Compound & Space group & System & Functional & Cell volume per atom [A^3/atom] & measured \\
\hline
Sc$_{5}$As$_{4}$Te & #194 & - & r²SCAN & 21 & - \\
YZrGa$_{3}$ & #63 & - & r²SCAN & 20 & - \\
Na$_{5}$Ni$_{9}$O$_{16}$ & #10 & - & r²SCAN & 10 & - \\
BaCuN & C2/c & - & r²SCAN & 21 & volume = 20.67 Å³/atom (diffraction) \\
MnOs & #51 & - & r²SCAN & 13 & - \\
Mn$_{3}$RhAs$_{4}$ & #10 & - & r²SCAN & 17 & - \\
ZrTaSb & #139 & - & r²SCAN & 21 & - \\
NaSi & C2/c & - & r2SCAN+rVV10 & 23 & volume = 24.23 Å³/atom (293 K, diffraction) \\
GaOF & #62 & - & optB86b-vdW & 12 & - \\
LiMgSbO$_{4}$ & #74 & - & r2SCAN+rVV10 & 11 & - \\
CaCuBi & #194 & - & r²SCAN & 25 & - \\
Hg$_{2}$PI & #62 & - & HSE06+D3 & 31 & - \\
P$_{2}$Cl$_{4}$ & #14 & - & rev-vdW-DF2 & 27 & - \\
Co$_{3}$CdN & #221 & - & r²SCAN & 11 & volume = 11.34 Å³/atom (diffraction) \\
Ni$_{3}$(PO$_{4}$)(P$_{2}$O$_{7}$) & #14 & - & r2SCAN+U & 12 & - \\
CuAl$_{3}$P$_{2}$Se$_{2}$ & #115 & - & r2SCAN+rVV10 & 21 & - \\
Bi$_{2}$O$_{2}$Te & #139 & - & r²SCAN & 20 & - \\
trirutile Ta$_{2}$VO$_{6}$ & - & - & r2SCAN+U & 12 & volume = 11.05 Å³/atom (diffraction) \\
Tl$_{4}$SeI$_{2}$ & #55 & - & r2SCAN+rVV10 & 38 & - \\
KPt$_{2}$S$_{3}$ & #166 & - & r²SCAN & 23 & volume = 22.63 Å³/atom (diffraction) \\
Li$_{4}$Ca(BO$_{3}$)$_{2}$ & #58 & - & HSE06 & 10 & - \\
2H-NbSe$_{2}$ & #194 & - & r2SCAN+rVV10 & 23 & volume = 21.44 Å³/atom (diffraction) \\
KNaCl$_{2}$ & #166 & - & r2SCAN+rVV10 & 26 & - \\
Tl2SnCl6 & Fm-3m & - & r2SCAN+rVV10 & 27 & volume = 27.53 Å³/atom (diffraction) \\
Th2C2Bi & C2/c & - & r²SCAN & 23 & - \\
KCrF$_{6}$ & #148 & - & r2SCAN+U & 14 & - \\
ThSiTe & #139 & - & r2SCAN+rVV10 & 27 & - \\
Ba(BrO$_{3}$)$_{2}$ & #43 & - & r²SCAN & 18 & Ba(BrO3)2 (C2/c): volume = 17.99 Å³/atom (diffraction) \\
RbYTe$_{2}$ & #194 & - & r²SCAN & 38 & - \\
Ba$_{2}$SnSe$_{3}$F$_{2}$ & #62 & - & r2SCAN+rVV10 & 25 & volume = 25.42 Å³/atom (diffraction) \\
A-type Sc$_{2}$O$_{3}$ & - & - & r²SCAN & 11 & Sc2O3 (Ia-3): volume = 11.96 Å³/atom (diffraction) \\
Cr & Im-3m & no spin & r²SCAN & 11 & Cr (Im-3m): volume = 11.99 Å³/atom (diffraction) \\